| formula | symmetry | case | functional | remark | result |
|---|---|---|---|---|---|
| molybdenum sulfide selenide | P3̄m1 | - | r²SCAN+rVV10 | - | cell volume per atom 19.5 Å³ per atom |
| TiMo2In | P4/nmm | - | r2SCAN | - | magnetization M 0.00 μB per atom |
| Ti2RuO6 | Pmn21 | - | r²SCAN+U | - | formation enthalpy -2.60 eV/atom |
| Mo₂₀O₄₉ | P1 | - | r²SCAN+U | - | ρ 3.66 g/cm3; E_hull (compound itself excluded from the hull) 13 meV per atom |
| LiNO3 | R-3c | - | derived from DFT (r²SCAN) | - | r²SCAN bandgap before the G₀W₀ correction 3.67 eV |
| GeSi₂Te₅ | P1̄ | - | r²SCAN+rVV10 | - | ρ 4.76 g/cm3; E_hull (compound itself excluded from the hull) 44 meV per atom; atomisation energy per atom 3.31 eV/atom |
| AcNiO₃ | Pm3̄m | ISPIN = 1 | r2SCAN | - | ρ 9.49 g/cm3; atomisation energy per atom 5.79 eV/atom; density of states at the Fermi level 0.236 per eV per atom |
| Nb₁₂Mn₃Ru(2 1 1) | Pm3̄m | - | r2SCAN | - | γ_surf 2.52 J/m2 |
| YPtTiTe₅ | Cmc2₁ | - | r²SCAN+rVV10 | - | calculated electronic band gap 0.00 eV |
| MgZnScAlS₅(112̄0) | P3m1 | - | r²SCAN+rVV10 | - | γ_surf 0.82 J/m2 |
| CuAuSeO₄ | P1 | - | r²SCAN+rVV10 | - | maximum local magnetic moment 0.70 μB; volume magnetization μ0M 0.00 T; magnitude of the spin polarisation of the Fermi-level density of states 0.00 %; energy of the lowest non-ferromagnetic order relative to the ferromagnetic state -10 meV per magnetic atom |
| MnTa3Nb8V4S8 | P4mm | - | r²SCAN+rVV10 | the magnetic order is undecided | maximum local magnetic moment 3.50 μB; volume magnetization μ0M 0.00 T; magnitude of the spin polarisation of the Fermi-level density of states 0.00 %; energy of the lowest non-ferromagnetic order relative to the ferromagnetic state -2.7 meV per magnetic atom |
| Ca2PbSnTeSe3 | Cm | - | r²SCAN+rVV10 | - | formation enthalpy -1.30 eV/atom |
| AgBe₂InTe₄ | I4̄ | - | r²SCAN+rVV10 | - | modulus of elasticity in shear 25 GPa; elastic modulus 64 GPa |
| KCoO₂ | I4̄2d | - | r²SCAN+U | - | modulus of elasticity in shear 28 GPa; elastic modulus 73 GPa |
| RbEuS₂ | R3̄m | - | the Hubbard-I limit (on PBEsol, with multiplets scaled to measurement) | - | charge transfer energy ΔCT from the occupied bands to the 4f shell 1.46 eV; mean lanthanide oxidation state in the Hubbard-I limit 3 |
| NbNiSi | Cmcm | (111) surface | r2SCAN | - | γ_surf 2.58 J/m2 |
| BiSc₂AlTe₅ | P2₁/m | - | r²SCAN+rVV10 | - | magnetization M 0.00 μB per atom |
| CoRhBi | I-4m2 | - | r²SCAN+rVV10 | - | maximum local magnetic moment 2.11 μB; volume magnetization μ0M 0.00 T; magnitude of the spin polarisation of the Fermi-level density of states 0.00 %; energy of the lowest non-ferromagnetic order relative to the ferromagnetic state -46 meV per magnetic atom |
| CaRuSb2Te6 | Pmn21 | - | r2SCAN | - | cell volume per atom 31.2 Å³ per atom |
| distorted-rutile niobium dioxide(1 0 0) | I4₁/a | - | r2SCAN | - | γ_surf 1.03 J/m2 |
| MgSc2ZrSe6 | C2 | no spin | r²SCAN+rVV10 | - | formation enthalpy -1.69 eV/atom |
| NiCuSi₂ | Pmmm | - | r2SCAN | - | magnetization M 0.00 μB per atom |
| tellurium disulfide | P2₁2₁2₁ | - | r²SCAN+D4 | - | formation enthalpy 0.11 eV/atom |
| Cr₂Si₅O₁₂ | C2/m | - | r²SCAN linear response | - | paramagnetic Curie temperature θp from linear-response theory -705 K |
| eta-manganese(II) nitride(1 1 2) | I4/mmm | - | r2SCAN | - | work function φ 3.85 eV |
| K₅Ba₃Nb₄Mo₄O₂₄ | C2 | - | r2SCAN | - | ρ 5.64 g/cm3; E_hull (compound itself excluded from the hull) 5 meV per atom; atomisation energy per atom 5.84 eV/atom; density of states at the Fermi level 0.21 per eV per atom |
| ZnFeInO₄ | P2/m | - | r²SCAN+U | - | magnetization M 0.00 μB per atom |
| AgZrO₃ | P1̄ | - | r2SCAN | - | cell volume per atom 14.0 Å³ per atom |
| NaAlH4 | Imma | - | r2SCAN | - | bulk elastic modulus 14 GPa |
| ZnAl₂GeSe₆ | P1 | - | r²SCAN+rVV10 | - | magnetization M 0.00 μB per atom |
| HgGaTe₂Cl | Cm | - | r²SCAN+rVV10 | - | magnetization M 0.00 μB per atom |